First-principles data

We ran PET-OMAD-S (machine-learned potential) on orthorhombic KRbFBr (Pmmm, No. 47) and found that its volume is 27 Å³ per atom.

When Pd (Fm-3m) is measured, the volume is 14.75 Å³/atom (diffraction). We ran DFT (PBE) on cubic Pd (Fm-3m, No. 225) and found that its volume is 15 Å³ per atom.

In the lab, Pr2CuO4 (I4/mmm) shows a volume of 13.69 Å³/atom (diffraction). We ran PET-OMat-S (machine-learned potential) on Pr2CuO4 (I4/mmm) and found that its volume is 14 Å³ per atom.

When tetragonal Ce3Hg (I4/mmm, No. 139) is calculated with PET-OMat-S (machine-learned potential), the volume is 27 Å³ per atom.

We ran PET-OMat-S (machine-learned potential) on TiNb3C2N2 (R3m) (+1.5% uniaxial strain along [11-20]) and found that its volume is 11 Å³ per atom.

We ran SevenNet-l3i5 (machine-learned potential) on MgCuP (Pnma) (+2% biaxial strain in the (100) plane) and found that its volume is 15 Å³ per atom.

In experiments on PbF4 (I4/mmm) at ambient pressure, the volume is 14.48 Å³/atom (diffraction). We ran PBE+D3(BJ) on tetragonal PbF4 (I4/mmm, No. 139) (at 4 GPa) and found that its volume is 14 Å³ per atom.

When orthorhombic SnGe (Pmna, No. 53) is calculated with DFT (PBEsol), the volume is 28 Å³ per atom.

We ran DFT (r2SCAN) on trigonal Ga5AlSb6 (P3m1, No. 156) (at 1.5 GPa) and found that its volume is 28 Å³ per atom.

Measurements on Ru (P63/mmc) find a volume of 13.55 Å³/atom (diffraction). We ran DFT (PBE) on hcp Ru (P63/mmc) and found that its volume is 14 Å³ per atom.

Measurements on VZn3 (Pm-3m) find a volume of 14.24 Å³/atom (diffraction). When VZn3 (Pm-3m) is calculated with PET-OMat-S (machine-learned potential), the volume is 14 Å³ per atom.

We ran PET-OMAD-S+D3(BJ) (machine-learned potential) on rhombohedral Bi4Te2Se (R-3m, No. 166) (+0.8% uniaxial strain along [1-100]) and found that its volume is 30 Å³ per atom.